First-principles data

We ran r2SCAN on cubic BN (remark: without LO-TO splitting) and found that its top zone-centre optical mode is 1044 cm⁻¹. Experiment gives it a highest zone-centre phonon of 1055 cm⁻¹ (zinc blende, UV Raman).

When ScTaO<sub>4</sub> (space group Pnc2, #30) is calculated with r2SCAN (remark: without LO-TO splitting), the top zone-centre optical mode is 856 cm⁻¹.